Task: estimate the PBEsol result for neutral Te on the Se site (Te_Se) in Zn4SeTe3 in P3m1, trigonal (32-atom cell, μ_i = μ_i(pure element)).
Answer: formation energy 0.41 eV

Q: What does r2SCAN give for substitutional Pb on the In site (Pb_In) (next to 1 As and 3 P) in In2Ga4PAs5 in P3m1, trigonal (on 1 of 8 sublattice sites)?
A: The lattice constant a is 4.087 angstrom, the lattice parameter c is 20.29 angstrom, the average distance from the dopant site to its 4 nearest neighbors is 2.685 angstrom and the ΔV/V (per-atom volumes) is 1.123 %.

Q: What does HISS give for an Y2MnAsO8(100) slab in I-4m2, tetragonal (10.6 Å thick)?
A: The ionization energy is 8.57 eV.

Q: What does r2SCAN give for CdSnZn2Te4 in C2/m, monoclinic?
A: The mean atomic volume is 26.5 Å3/atom.

Task: estimate the optPBE-vdW result for a neutral Ti-site vacancy (V_Ti) (site 1 of 2) in Ti5TaIr2 in P-4m2, tetragonal (32-atom simulation cell).
Answer: DOS near E_F (about ±0.4 eV) 1.205 states/eV per atom

Task: estimate the r2SCAN result for Tl8Al in C2/m, monoclinic.
Answer: DOS near E_F (about ±0.4 eV) 0.462 states/eV per atom

Task: estimate the LDA result for a VRuCoGa(110) slab in F-43m, cubic (6.2 Å thick) (remark: doubtful: it includes the strain energy of another functional's geometry).
Answer: surface energy 2.41 J/m2

Q: What does MS0 give for Cs substituting for Ba (site 1 of 2) in Ba2WO5 in Pnma (1 in 8)?
A: The theoretical max. energy gap near E_F is 2.836 eV and the theoretical ε(lowest unoccupied) − ε(highest occupied) is 0.000 eV.
In the lab, undoped Ba2WO5 (Pnma) shows a band gap of 3.9 eV (powder, UV-vis diffuse reflectance).